First-principles data

With bond-order (force field), we obtain for cubic cadmium selenide (No. 216) a ν_VRH of 0.342, an aggregate compressional wave velocity V_P of 3.662 km/s, a transverse elastic wave velocity in the polycrystal of 1.793 km/s and a θ_D from elastic constants of 198.4 K. Experiment gives CdSe (P63mc) a Poisson's ratio of 0.37, a longitudinal speed of sound of 3.63 km/s, a transverse speed of sound of 1.54 km/s (single crystal, 300 K, piezoelectrically active shear mode) and a Debye temperature of 180 K.
With r²SCAN, we obtain for B1 zirconium nitride a ν_VRH of 0.251, an aggregate compressional wave velocity V_P of 8.091 km/s, a transverse elastic wave velocity in the polycrystal of 4.666 km/s and a θ_D from elastic constants of 672.6 K. Experiment gives it a Poisson's ratio of 0.25 and a Debye temperature of 515 K (calorimetric, heat capacity).
Calculations on L12 LaPb3 (Pm-3m) with GGA-PBE yield a ν_VRH of 0.309, an aggregate compressional wave velocity V_P of 2.707 km/s, a transverse elastic wave velocity in the polycrystal of 1.423 km/s and a θ_D from elastic constants of 151.2 K.
Calculations on IrNi2Au (Pmmm) with GGA-PBE yield a ν_VRH of 0.332, an aggregate compressional wave velocity V_P of 4.354 km/s, a transverse elastic wave velocity in the polycrystal of 2.184 km/s and a θ_D from elastic constants of 305.4 K.
Calculations on germanium with WC yield a ν_VRH of 0.222, an aggregate compressional wave velocity V_P of 4.982 km/s, a transverse elastic wave velocity in the polycrystal of 2.977 km/s and a θ_D from elastic constants of 344.8 K. Experiment gives it a Poisson's ratio of 0.27 (diamond, 300 K), a longitudinal speed of sound of 5.5 km/s (single crystal), a transverse speed of sound of 3.1 km/s (293 K) and a Debye temperature of 370 K (diamond).
With DFT-LDA, we obtain for L12 AlCo₃ a ν_VRH of 0.325, an aggregate compressional wave velocity V_P of 6.695 km/s, a transverse elastic wave velocity in the polycrystal of 3.407 km/s and a θ_D from elastic constants of 521.0 K.
Calculations on cubic strontium (No. 229) with GGA-PBE yield a ν_VRH of 0.279. When Sr (α (A1), Fm-3m) is measured, the Poisson's ratio is 0.28 (298 K).
Calculations on delta-hafnium nitride with DFT-LDA yield a ν_VRH of 0.254, an aggregate compressional wave velocity V_P of 6.148 km/s, a transverse elastic wave velocity in the polycrystal of 3.533 km/s and a θ_D from elastic constants of 522.9 K. In the lab, it shows a Poisson's ratio of 0.28 (sound velocity) and a Debye temperature of 421 K (calorimetric).
Calculations on alpha-Sn (Fd-3m) with WC yield a ν_VRH of 0.285, an aggregate compressional wave velocity V_P of 3.574 km/s, a transverse elastic wave velocity in the polycrystal of 1.960 km/s and a θ_D from elastic constants of 198.1 K. As measured, Sn (Fd-3m) has a Debye temperature of 210 K (gray). As measured, Sn (I41/amd) has a Poisson's ratio of 0.33 (293 K, annealed), a longitudinal speed of sound of 3380 m/s (293 K) and a transverse speed of sound of 1594 m/s (293 K).
Calculations on cubic Zn₄TiSiO₈ (No. 216) with CHGNet 0.3.0 (machine-learned potential) yield a ν_VRH of 0.395, an aggregate compressional wave velocity V_P of 6.691 km/s, a transverse elastic wave velocity in the polycrystal of 2.785 km/s and a θ_D from elastic constants of 426.5 K.
Calculations on Ag (Fm-3m) with GGA-PBE yield a ν_VRH of 0.361, an aggregate compressional wave velocity V_P of 3.576 km/s, a transverse elastic wave velocity in the polycrystal of 1.668 km/s and a θ_D from elastic constants of 214.1 K. As measured, Ag (Fm-3m) has a Poisson's ratio of 0.37 (polycrystal, 295 K), a longitudinal speed of sound of 3.65 km/s (isotropic), a transverse speed of sound of 1.677 km/s (298 K) and a Debye temperature of 215 K (fcc).
With MACE-MPA-0 (machine-learned potential), we obtain for cubic Ag₇AuZn₈ (No. 221) a ν_VRH of 0.401.